Simulation summary

Crystal & Symmetry & System & Theory & Volume per atom [Å³ per atom] & measured \\
\hline
Na3As & Fm-3m & -0.5% uniaxial strain along [110] & SevenNet-0+D3(BJ) (machine-learned potential) & 21.4 & unstrained Na3As (P63/mmc): volume = 25.17 Å³/atom (diffraction) \\